Simulation summary

compound  symmetry  system  lab value  theory  remark  result
SrMn2O4  C222_1  -  -  r2SCAN+U+rVV10  -  D_calc 5.32 g/cm³; energy relative to competing phases 33 meV per atom
Ba2MnPuO6  Fm-3m  -  -  r2SCAN+U  -  E_f -2.98 eV/atom
Li3NbO4  Pmn21  -  -  DD-r2SCANH with spin-orbit coupling  -  theoretical energy gap 8.96 eV
RbLa2CuS6  Imm2  -  -  DFT-HSE06  -  theoretical energy gap 1.64 eV
SrSn2As2  R-3m  -  -  DFT-r2SCAN  -  E_f -0.63 eV/atom
RbPSe3  P3_121  -  -  HSEsol  -  net spin moment 0.00 Bohr magnetons per atom
copper germanium telluride  Imm2  -  -  r2SCAN+rVV10  -  mean atomic volume 26.4 Å3/atom
Ho3Ta2B10  C2/m  -  -  DFT-PBE  -  shear modulus 211 GPa; tensile modulus 480 GPa
AgMg2AlS4  I-4  -  -  DFT-r2SCAN  -  theoretical energy gap 2.89 eV
CsTeO3  R3m  -  -  r2SCAN+rVV10  -  net spin moment 0.00 Bohr magnetons per atom
KCu(CN)2  C2/m  -  -  DFT-r2SCAN  -  mean atomic volume 20.7 Å3/atom
ScHCl2  P6_3/mmc  -  -  DFT-HSE06  -  theoretical min. direct gap 4.19 eV
ScMn6Ga6  Amm2  -  -  DFT-r2SCAN  -  highest magnetic moment on any atom 3.32 Bohr magnetons; μ0M 0.00 T; absolute value of the spin polarization at EF 0.0 %
LaFe2AsF4  C2/m  -  -  r2SCAN+U  -  net spin moment 0.00 Bohr magnetons per atom
vanadium pentoxide  C2  spin polarization neglected  V2O5 (Pmmn): volume 12.65 Å³/atom (diffraction)  DFT-r2SCAN  -  mean atomic volume 19.0 Å3/atom
PO2  Cm  -  PO2 (phase not stated): density 2.54 g/cm³ (294 K, orthorhombic)  DFT-r2SCAN  -  D_calc 2.72 g/cm³; energy relative to competing phases 37 meV per atom; crystal binding energy relative to isolated atoms 4.96 eV/atom
hexagonal Y(OH)3  P63/m  -  -  DFT-HSE06  -  theoretical energy gap 5.56 eV
SrVH2O  I4/mcm  -  -  DFT-r2SCAN  -  mean atomic volume 11.3 Å3/atom
BiCuCr2O6  Imm2  -  -  DFT-r2SCAN  -  highest magnetic moment on any atom 2.09 Bohr magnetons; μ0M 0.45 T; absolute value of the spin polarization at EF 100 %; min(E_non-FM) − EFM 57 meV per magnetic atom
Ba3HfRe2O9  Cmmm  -  -  DFT-r2SCAN  -  theoretical min. direct gap 1.62 eV
NaMnCl3  Pnma  -  -  r2SCAN+U  -  theoretical energy gap 4.66 eV
LaCuAl3  I4mm  -  -  DFT-r2SCAN  -  B0 86 GPa
SrPd5Sb3  Cmcm  -  -  DFT-r2SCAN  -  net spin moment 0.00 Bohr magnetons per atom
ordered K0.5Li0.5F  P4/mmm  -  -  DFT-r2SCAN  -  net spin moment 0.00 Bohr magnetons per atom
BaRu2Sb2  I4/mmm  -  -  DFT-r2SCAN  -  shear modulus 35 GPa; tensile modulus 88 GPa
PrMgSb2Te6  R3  -  -  r2SCAN+rVV10  4f levels left out  theoretical energy gap 0.00 eV
VReCl6  P-1  -  -  r2SCAN+U+rVV10  -  mean atomic volume 22.5 Å3/atom
VPt3  P6_3/mmc  spin polarization neglected  -  DFT-PBE  -  B0 248 GPa
NaCuGe2O6  Cm  -  -  r2SCAN+rVV10  the magnetic order is undecided  net spin moment 0.20 Bohr magnetons per atom
Fe3Br5F2  P2/m  -  -  r2SCAN+U  -  D_calc 4.01 g/cm³; energy relative to competing phases 31 meV per atom
RaLuCuSe3  P21/m  -  -  DFT-r2SCAN  -  theoretical min. direct gap 0.94 eV
Mg2Ru  I4/mmm  -  -  DFT-r2SCAN  -  mean atomic volume 16.5 Å3/atom